AFQMC on the volume (with the RPA's size correction and r2SCAN+rVV10's curve) run on LiKTe in No. 129 finished: equilibrium volume V0 from auxiliary-field QMC = 29.42 Å3/atom, bulk modulus K calculated with AFQMC = 23 GPa [measured: volume 30.12 Å³/atom (diffraction)]
AFQMC on the volume (with the RPA's size correction and r2SCAN+rVV10's curve) run on cubic Na3SbSe4 in I-43m finished: equilibrium volume V0 from auxiliary-field QMC = 25.74 Å3/atom, bulk modulus K calculated with AFQMC = 23 GPa [measured: volume 26.38 Å³/atom (diffraction)]
AFQMC on the volume (with the RPA's size correction and r2SCAN's curve) run on Ba3SrO4 in Pm-3m finished: equilibrium volume V0 from auxiliary-field QMC = 20.28 Å3/atom, bulk modulus K calculated with AFQMC = 80 GPa
AFQMC on the volume (with the RPA's size correction and r2SCAN+rVV10's curve) run on AlNaK2As2 in No. 72 finished: equilibrium volume V0 from auxiliary-field QMC = 26.95 Å3/atom, bulk modulus K calculated with AFQMC = 26 GPa
AFQMC on the volume (with the RPA's size correction and r2SCAN's curve) run on AlB4O6N in No. 186 finished: equilibrium volume V0 from auxiliary-field QMC = 7.53 Å3/atom, bulk modulus K calculated with AFQMC = 281 GPa
AFQMC on the volume (with the RPA's size correction and r2SCAN's curve) run on CdZnTe2 in P-4m2 finished: equilibrium volume V0 from auxiliary-field QMC = 31.21 Å3/atom, bulk modulus K calculated with AFQMC = 48 GPa
AFQMC on the volume (with the RPA's size correction and r2SCAN's curve) run on GaAlO3 in R32 finished: equilibrium volume V0 from auxiliary-field QMC = 9.12 Å3/atom, bulk modulus K calculated with AFQMC = 246 GPa